Zr2GeP3 [P-4m2], on the lattice of Zr2GeAs3
functional: TASK
calculated band gap: 0.00 eV

C8H4N2 [P2_1/c], at 4.5 GPa
functional: non-SCC DFTB+LJ (tight binding)
hole mass (harmonic mean over directions): 2.907 m_e

LaNiBi intermetallic [P6_3/mmc]
functional: HSE06
calculated band gap: 0.00 eV

C6H3Cl3 [C2/c]
functional: LDA
electron effective mass: 4.50 m_e

Hf5Mn4Cu intermetallic [P4/mmm]
functional: HSE06
magnetic moment: 0.48 μB/atom

thallium copper oxide TlCuO2 [P6_3/mmc], +3% biaxial strain in the (0001) plane, other dimensions held
functional: r2SCAN
mean distance to the nearest neighbour: 1.955 Å
shortest distance from O to its first shell of neighbours: 1.825 Å
longest distance from O to its first shell of neighbours: 1.825 Å

C8H18N2Te4 [C2/m], -1.5% biaxial strain in the (100) plane
functional: rVV10
hole mass (harmonic mean over directions): 1.008 m_e
energy relative to the unstrained cell: 0.055 meV/atom
mean in-plane stress, positive in tension: -0.127 GPa

L21 UNi2In
functional: LDA
density of states within about 0.2 eV of the Fermi level: 1.451 states/eV per atom
mean Fermi velocity: 1.924 10⁵ m/s

AgCdF3 [Pm-3m]
functional: LDA (VWN)
calculated band gap: 0.62 eV

HfFe5 intermetallic [F-43m], +1% biaxial strain in the (001) plane
functional: PET-OMat-S (machine-learned potential)
energy relative to the unstrained cell: 1.898 meV/atom
mean in-plane stress, positive in tension: 2.335 GPa

Mg6Pd2AlGa [Pmm2], +0.5% uniaxial strain along [010]
functional: HSE12s
density of states within about 0.2 eV of the Fermi level: 0.312 states/eV per atom
uniaxial stress, positive in tension: 0.428 GPa

langasite-type La3Ga5SnO14
functional: HSE06
volume: 13.3 Å³/atom
observed: volume 13.19 Å³/atom (diffraction)

WNi intermetallic [Pmma]
functional: vdW-DF3-opt1
volume: 13.0 Å³/atom

Tl2MoBr5I [I4mm]
functional: r2SCAN
density: 5.760 g/cm³
mean distance to the nearest neighbour: 2.790 Å
lattice constant a: 7.265 Å
lattice constant c: 11.27 Å
mean distance from the Tl site to its 12 nearest neighbours: 3.766 Å

C52H46O4 [P-1], at 3 GPa
functional: r2SCAN+D3(BJ)
remark: without LO-TO splitting
highest zone-center phonon: 3279 cm-1

AuSbTe2 [Cmmm]
functional: r2SCAN
lowest optical phonon at the zone centre (negative if imaginary): 54.06 cm⁻¹